Calculated properties

Compound  Space group  System  measured  Theory  Remark  Result
Cd2 P2 Sr1  No. 164  at the lattice parameters of CaCd$_{2}$P$_{2}$  Cd2 P2 Sr1 (P-3m1): band gap = 1.29 eV (a direct gap, at 298 K, by photoluminescence, on a powder)  DSH  -  calculated band gap E$_{g}$ 1.64 eV
Mg1 O4 Zn3  No. 65  -1.6% axial strain in the [100] direction  -  rigid-ion Morse (force field)  -  elastic strain energy 2.137 meV per atom; longitudinal stress in uniaxial tension (+) or compression (−) -4.728 GPa
Ca2Ag2SeTeF2  P4mm  -  -  TASK  -  m$_{e}$* 0.40 mₑ
GaPO4  I-4  -  -  DFT (PBEsol)  -  G$_{H}$ 18.50 GPa; Hill-averaged Young's modulus 44.04 GPa; single-crystal elastic constant C11 55.76 GPa; single-crystal elastic constant C12 -10.77 GPa; single-crystal elastic constant C13 20.22 GPa
Al1 Ga5 P4 Sb2  No. 25  -  -  DFT (PBEsol)  -  direction-averaged hole mass m$_{h}$ (harmonic mean) 0.237 mₑ; G$_{H}$ 42.65 GPa; Hill-averaged Young's modulus 106.7 GPa; Poisson's ratio ν$_{H}$ in the Hill approximation 0.251; empirically estimated Vickers hardness 6.440 GPa
SrNiRuGe2  I-4m2  +3% biaxial strain in the (001) plane  -  DFT (r2SCAN)  -  minimum optical phonon frequency ω$_{min}$ at the Γ point (imaginary modes negative) 124.2 cm⁻¹
O1 Sb2 Se2  No. 12  -  -  MACE-MPA-0+D3(BJ) (machine-learned potential)  without LO-TO splitting  highest-frequency Γ mode without LO–TO splitting 520 cm⁻¹
Co6 Lu1 Ti4 Zr1  No. 139  -  -  WC  doubtful: it includes the strain energy of another functional's geometry  E$_{form}$ -0.32 eV per atom
Al1 In3 Sb4  No. 6  -  -  DFT (PBEsol)  -  minimum optical phonon frequency ω$_{min}$ at the Γ point (imaginary modes negative) 28.58 cm⁻¹
PtCoSi  F-43m  -  -  MACE-MPA-0 (machine-learned potential)  -  longitudinal acoustic velocity (polycrystalline average) 4.891 km/s; v$_{t}$ (polycrystal) 2.405 km/s; Θ$_{D}$ (elastic) 334.0 K
Be1 Li1 Sb1  No. 186  -  -  r2SCAN+D3(BJ)  -  calculated minimum direct energy gap 1.513 eV
LuAs2O4Cl  P4/mmm  -  -  DFT (r2SCAN)  -  m$_{e}$* 0.28 mₑ